First-principles data

Measurements on CsH (Fm-3m) find a band gap of 4.4 eV (at zero pressure). When caesium hydride (Pm3̄m, No. 221) (+3% biaxial strain in (111), no Poisson relaxation) is calculated with vdW-DF-C09, the calculated bandgap is 2.6 eV.
When Hg₃PbTe₄ (Cm, No. 8) is calculated with HSE06 (remark: doubtful: a label or description may not fit the structure that was computed), the calculated bandgap is 0.0 eV.
When C₂H₉N₁₁O₈ (C2/c, No. 15) (pressure: 1.5 GPa) is calculated with rVV10, the calculated bandgap is 2.6 eV.
We ran PBEsol on a 2D sheet of PSb₅ and found that its calculated bandgap is 0.0 eV.
When sodium aluminum double tungstate (P3̄m1, No. 164) is calculated with LDA, the calculated bandgap is 4.6 eV.
When BrISn (Pnma, No. 62) (+1.5% biaxial strain in (001), no Poisson relaxation) is calculated with TM, the calculated bandgap is 2.4 eV.
We ran r2SCAN+SOC on CInNbTi (P3̄m1, No. 164) and found that its calculated bandgap is 0.0 eV.
We ran r²SCAN on N₄Zr₅ (R3̄m, No. 166) and found that its calculated bandgap is 0.0 eV.
When palladium monogermanide (F4̄3m, No. 216) is calculated with HSE06, the calculated bandgap is 0.0 eV.
When C₁₈H₄Cl₄As₄S₄ (P1̄, No. 2) (-1.5% [001] uniaxial strain) is calculated with HSE06+D3(BJ), the calculated bandgap is 1.5 eV.
We ran HSE06 on As₂La₈S₃Sb₃ (C2/m, No. 12) (-0.5% [001] uniaxial strain) and found that its calculated bandgap is 0.0 eV.
We ran HSE06 on BaPbTaNbO6 (F-43m) and found that its calculated bandgap is 0.0 eV.
We ran HSE06 on CrF₆Pt (P3̄1c, No. 163) (keeping the CoPtF₆ lattice) and found that its calculated bandgap is 1.2 eV.
We ran HSE06 on Co₆Cu₂IrRu₆ (Cm, No. 8) (remark: not the ground state) and found that its calculated bandgap is 0.0 eV.
When CoFeNi₄ (P2₁/m, No. 11) is calculated with BEEF-vdW, the calculated bandgap is 0.0 eV.
We ran SCAN on KCrOsO6 (P312) and found that its calculated bandgap is 0.2 eV.
When Au₃In₂Ni₂Pd₂ (P1, No. 1) (Cm configuration) is calculated with HSE06, the calculated bandgap is 0.0 eV.
When Ti4CoAg3 (P4/mmm) is calculated with HSE12, the calculated bandgap is 0.0 eV.
When BaSrTi2Sn4O12 (I4mm) is calculated with GW (G0W0 from HSE06), the calculated bandgap is 3.2 eV.
When Cu₃Ni₂Pt (Amm2, No. 38) (under +2.25% shear between [001] and [100]) is calculated with r²SCAN, the calculated bandgap is 0.0 eV.
We ran PBEsol on CuRh₄Sc₅ (P4/mmm, No. 123) (under +4.5% shear between [100] and [001]) and found that its calculated bandgap is 0.0 eV.
When BeSe₂Te₄Zn₅ (P3m1, No. 156) is calculated with HSE06, the calculated bandgap is 1.7 eV.
In experiments on unstrained Ga (Cmce), the band gap is 0 eV (a metal, no gap). When Ga (R-3m) (-1.5% biaxial strain in the (0001) plane) is calculated with HSE06, the calculated bandgap is 0.0 eV.
We ran PBEsol on Ag₅Li₄ (I4/mmm, No. 139) (keeping the Ag₅Cu₄ lattice) and found that its calculated bandgap is 0.0 eV.
We ran HSE06 on Cu2CoGaSe4 (I-42m) and found that its calculated bandgap is 0.0 eV.
When ordered Ga₀.₅Al₀.₅P₀.₅As₀.₅ (Pmm2, No. 25) is calculated with evGW0@r2SCAN, the calculated bandgap is 2.0 eV.
We ran GW (G0W0 from PBE) on cubic tripotassium hexafluoroaluminate (optimized from an Immm cell) (remark: doubtful: differences from other cells or methods may come from unequal k-meshes, smearings or other settings) and found that its calculated bandgap is 10.3 eV.
We ran HSE06 on Al₅Pt₂Ta (I4/mmm, No. 139) and found that its calculated bandgap is 0.0 eV.
We ran HSE06 on ordered Ba₀.₅Sr₀.₅Al₂S₄ (C222, No. 21) (+1% isotropic strain within the (100) plane) and found that its calculated bandgap is 4.9 eV.
When In2Au2Sn3 (I4/mmm) is calculated with HSE06, the calculated bandgap is 0.0 eV.
We ran PBEsol+DMFT on NiTi₃ (Pm3̄n, No. 223) and found that its calculated bandgap is 0.0 eV.
We ran PBEsol on Sr2GeF8 (C2/m) and found that its calculated bandgap is 5.2 eV.